{"formula": "Ti", "sg": "Fm-3m", "xc": "revPBE", "DOS within ~0.2 eV of E_F [states/eV per atom]": 1.761, "⟨v_F⟩ [10⁵ m/s]": 3.260, "G_H [GPa]": 36.81, "Young's modulus E in the Hill approximation [GPa]": 98.90, "elastic constant C11 [GPa]": 128.5, "elastic constant C12 [GPa]": 93.49, "expt.": "Ti (P63/mmc): Young's modulus 116 GPa (ultrasonic pulse-echo); Ti (α (hcp), P63/mmc): shear modulus 42 GPa (polycrystal, 298 K)"}
{"formula": "ordered W0.6Mo0.4Si2", "sg": "Fmmm", "case": "[100]–[001] shear strain: +2.4%", "xc": "r2SCAN", "mean NN distance [Å]": 2.586, "minimum first-shell distance around Si [Å]": 2.573, "first-shell Si bond distance (max.) [Å]": 2.633}
{"formula": "NiPd", "sg": "P-6m2", "xc": "PBEsol", "elastic constant C13 [GPa]": 152.0, "elastic constant C33 [GPa]": 323.1, "elastic constant C44 [GPa]": 53.17, "maximum spin magnetic moment on a single atom [μB]": 0.807, "orientationally averaged unscreened plasma frequency [eV]": 6.022, "basal-plane Drude plasma energy ħω_p [eV]": 6.005}
{"formula": "Ga6AlAs3Sb4", "sg": "R3m", "xc": "PBE", "volume [Å^3/atom]": 27.4}
{"formula": "Ga7AlN8", "sg": "Cm", "xc": "PBE", "minimum first-shell distance around N [Å]": 1.907, "first-shell N bond distance (max.) [Å]": 1.981}
{"formula": "Ge5Si9", "sg": "R3m", "case": "+1% biaxial strain parallel to (10-10)", "xc": "RPBE", "electron effective mass m* [mₑ]": 0.29}
{"formula": "SbTaC2", "sg": "R3m", "xc": "PBE+D3(BJ)", "m_h* (harmonic average over directions) [mₑ]": 0.550}
{"formula": "TaZrN2", "sg": "P3m1", "xc": "r2SCAN", "DOS within ~0.2 eV of E_F [states/eV per atom]": 0.682, "⟨v_F⟩ [10⁵ m/s]": 2.997}
{"formula": "TaNbW2Se8", "sg": "P-6m2", "case": "-1.5% axial strain along [11-20] at fixed cross-section", "xc": "GFN1-xTB (tight binding)", "DOS within ~0.4 eV of E_F [states/eV per atom]": 0.527, "energy relative to the unstrained structure [meV atom⁻¹]": 1.677, "uniaxial stress (+ tensile, − compressive) [GPa]": -1.928}
{"formula": "InGaAl2O6", "sg": "Cm", "xc": "PBE", "lattice constant a [Å]": 11.46, "b [Å]": 3.158, "lattice parameter c [Å]": 6.808, "D_calc [g/cm³]": 4.795, "mean NN distance [Å]": 1.850, "lattice angle β of the conventional cell [degrees]": 109.8}
{"formula": "TiMoRe2", "sg": "Fm-3m", "case": "-1% biaxial strain in the (110) plane", "xc": "SCAN", "volume [Å^3/atom]": 14.7}
{"formula": "SrSn2", "sg": "P6/mmm", "case": "fixed SrGa2 cell", "xc": "r2SCAN", "DOS within ~0.2 eV of E_F [states/eV per atom]": 0.495, "elastic constant C11 [GPa]": 152.1, "elastic constant C12 [GPa]": 229.2, "elastic constant C13 [GPa]": 54.91, "elastic constant C33 [GPa]": 83.50, "elastic constant C44 [GPa]": 33.03}
{"formula": "Hf3Nb2N5", "sg": "R-3m", "case": "+1% axial strain in the [1-100] direction", "xc": "r2SCAN", "lattice parameter c [Å]": 38.72, "D_calc [g/cm³]": 11.70, "mean NN distance [Å]": 2.229, "minimum first-shell distance around Nb [Å]": 2.232, "first-shell Nb bond distance (max.) [Å]": 2.240, "mean transverse normal strain [%]": -0.294}
{"formula": "Fe2CoNi", "sg": "P4mm", "case": "+4.5% axial strain in the [110] direction", "xc": "PET-OMat-S (machine-learned potential)", "energy relative to the unstrained structure [meV atom⁻¹]": 17.20, "uniaxial stress (+ tensile, − compressive) [GPa]": 10.94}
{"formula": "Ba2CaTi3O9", "sg": "Amm2", "case": "-1.5% biaxial strain parallel to (001)", "xc": "MACE-MPA-0+D3(BJ) (machine-learned potential)", "energy relative to the unstrained structure [meV atom⁻¹]": 6.364, "average in-plane stress (σ_xx + σ_yy)/2 (tensile > 0) [GPa]": -5.553}
{"formula": "LaMnFeGe2", "sg": "I-4m2", "xc": "PBEsol", "remark": "doubtful", "DOS within ~0.2 eV of E_F [states/eV per atom]": 0.501, "spin polarization near the Fermi level [%]": 16.87}
{"formula": "Na2TaNbO6", "sg": "R3", "xc": "MACE-MPA-0 (machine-learned potential)", "volume [Å^3/atom]": 12.4}
{"formula": "ordered CoGa0.5Al0.5", "sg": "P4/mmm", "case": "-1% biaxial strain parallel to (110)", "xc": "PBE", "DOS within ~0.2 eV of E_F [states/eV per atom]": 0.517, "⟨v_F⟩ [10⁵ m/s]": 2.533, "energy relative to the unstrained structure [meV atom⁻¹]": 2.912, "average in-plane stress (σ_xx + σ_yy)/2 (tensile > 0) [GPa]": -3.864}
{"formula": "LiBS2", "sg": "R3m", "case": "at 2 GPa", "xc": "SevenNet-l3i5 (machine-learned potential)", "volume [Å^3/atom]": 14.4}
{"formula": "cubic perovskite PbSnO3", "sg": "Pm-3m", "case": "+2% axial strain along [001] at fixed cross-section", "xc": "vdW-DF-C09", "theoretical band gap [eV]": 0.79, "expt.": "unstrained PbSnO3 (Fd-3m): band gap 2.8 eV (powder, UV-vis diffuse reflectance)"}
{"formula": "PbCaH4", "sg": "Pmn21", "xc": "PET-OMat-S (machine-learned potential)", "K_0 [GPa]": 36}
{"formula": "BaSrNI", "sg": "R3m", "xc": "SevenNet-l3i5 (machine-learned potential)", "remark": "without LO-TO splitting", "top zone-centre optical mode [cm-1]": 307}
{"formula": "VNbO4", "sg": "Cmmm", "case": "-1.5% axial strain in the [100] direction", "xc": "PBEsol", "total magnetic moment per atom [Bohr magnetons per atom]": 0.30}
{"formula": "BaCaSn2O6", "sg": "P4/mmm", "xc": "PBE", "remark": "doubtful", "m_h* (harmonic average over directions) [mₑ]": 1.077}